Compound, Symmetry, Case, Method, Remark, Result, measured
GeIr, "R-3m, #166", -, PET-OMAD-S (machine-learned potential), -, G_Hill 23.35 GPa; polycrystalline Young's modulus (Hill) 67.15 GPa; stiffness matrix element C11 237.2 GPa; stiffness matrix element C12 195.4 GPa; stiffness matrix element C13 138.9 GPa; stiffness matrix element C33 223.3 GPa, -
barium hexafluoroplumbate(IV), "R-3, #148", sheared by +6.75% between the [1-100] and [0001] axes, GGA-PBEsol, -, wavenumber of the lowest-lying optical phonon at the Brillouin zone centre (negative if imaginary) 73.98 1/cm; average high-frequency dielectric constant 2.781; static refractive index n(0) averaged over directions 1.668, -
famatinite (Cu3S4Sb), -, biaxially strained by +2.4% in the (100) plane, PET-MAD-S 1.6 (machine-learned potential), -, wavenumber of the lowest-lying optical phonon at the Brillouin zone centre (negative if imaginary) 74.24 1/cm, -
BaZnF4, Cmcm, -, GGA-PBEsol, -, ΔE_f -3.09 eV/atom, -
BeHgMgSe3, "Imm2, #44", -, HSE, -, ΔE_f -0.81 eV/atom, -
HgNa2S2, "I4/mmm, #139", -, HSE, -, calculated energy band gap 2.60 eV, -
B2 ruthenium monoaluminide, -, -2.4% axial strain in the [001] direction, PET-OMAD-S (machine-learned potential), -, "elastic strain energy 4.762 meV per atom; σ (uniaxial, tension positive) -4.967 GPa", -
B4PN3, Imm2, -, HSE, doubtful: it includes the strain energy of another functional's geometry, mixing enthalpy with respect to Fmm2 BN and Fmm2 BP 312.6 meV per atom, -
rock-salt indium monophosphide, -, biaxially strained by +1% in the (110) plane, HSE, without LO-TO splitting, top zone-centre optical mode 155 1/cm, "unstrained InP (zinc blende (B3), F-43m): highest zone-centre phonon = 306.9 cm⁻¹ (confocal micro-Raman)"
BeCd2STe2, Cm, -, r²SCAN, -, bulk elastic modulus 52 GPa, -
AsCd4P2Rb, "R-3m, #166", biaxially strained by +0.5% in the (0001) plane, r²SCAN, -, volume 26.2 Å3/atom, -
Cd4S6SeZn3, "R3m, #160", under 3 GPa, HSE, -, volume 22.5 Å3/atom, -
Cd3STe2, "Imm2, #44", -, HSE, -, calculated energy band gap 1.37 eV, -
AuAgF6, P312, -, r²SCAN, -, volume 14.7 Å3/atom, -
GaPdSn, "F-43m, #216", lattice parameters set to PdAlSn values, LDA, without LO-TO splitting, top zone-centre optical mode 175 1/cm, -
BaAg4Sb2, R-3m, -, MACE-MPA-0 (machine-learned potential), -, wavenumber of the lowest-lying optical phonon at the Brillouin zone centre (negative if imaginary) 37.34 1/cm, -